Computed values

Formula  Symmetry  System  Theory  Result  experiment
MoTiS4  P-3m1, No. 164  (0001)-plane biaxial strain: -1.5%  PBE+D3(BJ)  strain energy 6.843 meV atom⁻¹; average in-plane stress (tensile positive) -3.852 GPa  -
CaCuOS  Pmmm, No. 47  at p = 15 GPa  MACE-MPA-0 (machine-learned potential)  volume per atom 14.2 Å³ per atom  -
CuPt-ordered Ga2AsSb  R3m  -1.5% uniaxial strain along [0001]  PBEsol+D3  mean density of states in a window of roughly ±0.2 eV centred on E_F 0.026 states/eV per atom  -
Fe2Bi2Pb4O13  Imm2, No. 44  -  r2SCAN  magnetic moment per atom 0.38 μ_B/atom  -
Sc2InN3  P-3m1, No. 164  -  PET-MAD-S 1.6 (machine-learned potential)  bulk elastic modulus 194 GPa  -
TiSiO4  C2, No. 5  (001)-plane biaxial strain: +1%  HSEsol  computed smallest valence-to-conduction band gap at the same k-point 5.413 eV  -
SrCaTi2O6  Cmcm, No. 63  -  HSEsol  computed smallest valence-to-conduction band gap at the same k-point 3.470 eV  -
ScAuGe  P63mc, No. 186  -  PBEsol  volume per atom 18.3 Å³ per atom  volume = 18.34 Å³/atom (diffraction)